First-principles data

crystal	space group	case	theory	volume [Å³ per atom]	experiment
NaCrTe	P4/nmm	-	r2SCAN meta-GGA	24.6	-
Mn6P2Se3	R3m	-	r2SCAN+rVV10	19.9	-
rock-salt lutetium nitride	-	-	HSE06 hybrid DFT	13.5	volume = 13.53 Å³/atom (diffraction)
CoO6RuSr2	P-1	-	r2SCAN meta-GGA	11.9	-
cyanogen chloride	Pmmn	-	r2SCAN meta-GGA	21.0	volume = 21.63 Å³/atom (diffraction)
K2FeF5	Pnma	-	r2SCAN+U	14.9	volume = 15.15 Å³/atom (296 K, diffraction)
Cu2Mn5O12	P-1	-	r2SCAN+U	11.2	-
Ag3SBr	Pm-3m	-	r2SCAN+rVV10	22.6	-
CdF6Te	R-3	-	r2SCAN meta-GGA	16.3	-
FeMnNi2	P4/mmm	-	r2SCAN meta-GGA	11.8	-
ordered In0.5Al0.5P	Cm	-	r2SCANh	22.8	-
Ni6PdPt	P4/mmm	-	DFT (PBE)	12.2	-
copper(II) tetracyanoborate	C2/m	-	r2SCAN+rVV10	14.7	-
Pb(OH)4	Pc	-	r2SCAN+rVV10	9.2	-
Ag2CdPd5Sn2	R-3m	-	r2SCAN meta-GGA	16.9	-
lithium yttrium iodide	C2	-	r2SCAN meta-GGA	34.4	-
TiRh2Be	Fm-3m	-	r2SCAN meta-GGA	12.7	-
ISY	Pmmn	-	r2SCAN+D3	34.2	-
lutetium oxyiodide	Amm2	-	r2SCAN+rVV10	23.8	LuOI (P4/nmm): volume = 22.80 Å³/atom (293 K, diffraction)
Cs2MoCl6	I4/mmm	-	r2SCAN+rVV10	29.3	Cs2MoCl6 (Fm-3m): volume = 29.58 Å³/atom (293 K, diffraction)
ClOsY	P4/nmm	spin polarisation off	DFT (PBE)	23.7	-
BaHgSiTe4	I-4	-	HSE06+D3	33.2	-
H3O3V	Cc	-	r2SCAN meta-GGA	7.5	-
IrLuO6Te	P312	-	HSE06 hybrid DFT	12.3	-
LaRbS2	R-3m	-	HSEsol	29.9	volume = 30.54 Å³/atom (293 K, diffraction)
lanthanum antimonide	P63/mmc	-	DFT (PBE)	36.4	LaSb (Fm-3m): volume = 33.93 Å³/atom (diffraction)
HgSe4Tl2	I-4	-	r2SCAN+rVV10	29.3	-
Cl6Hg3S2Ti	P-3m1	-	r2SCAN+rVV10	26.4	-
CrAs2O7	C2/c	-	r2SCAN+U	9.3	-
Pr2RhGe2	C2/m	-	DFT (PBE)	23.1	-
MoV	Cmmm	-	r2SCAN meta-GGA	14.4	-
FeO3Rb2	Cmcm	-	r2SCAN+U	20.0	-